PET-OMat-S (machine-learned potential) predicts that ZrVWC2 (R3m) (remark: without LO-TO splitting) has a highest phonon wavenumber at q = 0 (without LO–TO splitting) of 643 1/cm.
GGA-PBEsol predicts that antiperovskite potassium auride oxide (remark: without LO-TO splitting) has a highest phonon wavenumber at q = 0 (without LO–TO splitting) of 241 1/cm.
GGA-PBEsol predicts that ordered Hf<sub>0.5</sub>Ti<sub>0.5</sub>N (P-6m2) (at the lattice parameters of HfZrN<sub>2</sub>) (remark: doubtful) has an average Fermi velocity of 3.686 10⁵ m/s.
r2SCAN+rVV10 gives GeSiC2 (P-6m2) a volume of 15.1 Å^3/atom.
GGA-PBEsol gives HfZrAlN<sub>3</sub> (I4mm) a lowest zone-center optical phonon frequency (negative if imaginary) of 96.27 1/cm, a phonon-induced electrical resistivity parallel to the basal plane at 300 K of 12.35 uOhm cm, a phonon-limited resistivity along the c axis at 300 K of 144.9 uOhm cm, an EPC constant λ of 0.531 and a conduction-electron mean free path at 300 K of 7.655 nm.
GFN1-xTB (tight binding) gives zincblende aluminium phosphide (under uniaxial strain of +0.8% in the [001] direction) a volume of 21.6 Å^3/atom.
Experimentally, unstrained InP (F-43m) has a hole mass of 0.6 m_e (300 K). vdW-DF-C09 predicts that indium(III) phosphide (ε<sub>biax</sub> = -1.5% in the (001) plane) has a hole effective mass (harmonic mean over directions) of 0.107 m₀, a strain energy of 3.245 meV atom⁻¹ and a direction-averaged in-plane stress σ<sub>ip</sub> (positive for tension) of -1.354 GPa.
PBEsol+D3(BJ) gives ordered Mg<sub>0.75</sub>Zn<sub>0.25</sub>O (Pm-3m) (ε<sub>biax</sub> = -1% in the (001) plane) an average electron effective mass of 0.28 m₀.
As measured, BP (F-43m) has a volume of 11.68 Å³/atom (diffraction). PBEsol+D3(BJ) gives zinc-blende BP (F-43m) a volume of 11.3 Å^3/atom.
r2SCAN meta-GGA gives WC-type molybdenum monocarbide a D(E) averaged from about 0.2 eV below to about 0.2 eV above E<sub>F</sub> of 0.197 states/eV per atom and an average Fermi velocity of 5.774 10⁵ m/s.
GGA-PBEsol predicts that BeZnSeTe (R3m) (+2% uniaxial strain along [0001]) has a c<sub>33</sub> of 123.0 GPa, a c<sub>44</sub> of 29.06 GPa, a strain energy of 2.888 meV atom⁻¹, a uniaxial stress σ (positive in tension) of 2.251 GPa, a Poisson's ratio (Voigt–Reuss–Hill average) of 0.261 and a longitudinal sound speed in the polycrystalline material of 4.513 km/s.
PET-OMAD-S (machine-learned potential) gives In4SbN3 (P-43m) a volume of 19.4 Å^3/atom.